## Ag₄CdSi₂S₇ (Cc)
r2SCAN results
magnetic moment: 0.00 μB/atom

## Cs2HfI6 (Fm-3m)
r2SCAN results
atomic volume: 45.7 A^3/atom
experiment: volume = 43.46 Å³/atom (diffraction)

## TaFeGe (Pnma), (112) slab, nonmagnetic calculation
PBEsol results
electron work function: 4.66 eV

## AuCu3-type UGe3 (Pm-3m), (100) surface, slab: large
RPBE results
DFT-RPBE CH₃ adsorption energy: 0.59 eV